DFT results

BaSrTi2O6 in P4/mmm, +2.4% uniaxial strain along [100]
functional: r2SCAN
calculated direct band gap: 2.226 eV
experiment: BaSrTi2O6 (alloy, Pm-3m): smallest direct gap 3.96 eV (film, optical transmittance)